Computed values

MgGaFe6 in P4/mmm; HSE12s (remark: doubtful: it relaxed to a cell whose proportions differ from the given one's by over 8%); net spin moment 2.27 Bohr magnetons per atom
Heusler SnCo2Mn, (111)-plane biaxial strain: +1.5%, cell clamped out of plane; DFT-PBEsol; net spin moment 1.26 Bohr magnetons per atom [experimental value: unstrained SnCo2Mn (Fm-3m): saturation moment per atom 1.225 μB (polycrystal, 4.2 K, magnetisation at 70 kOe)]
Ru5Rh3 in Im-3m; DFT-HSE06; net spin moment 1.97 Bohr magnetons per atom
C4H16Cl4FeN2 in P21/c, at 2 GPa; TM; net spin moment 0.15 Bohr magnetons per atom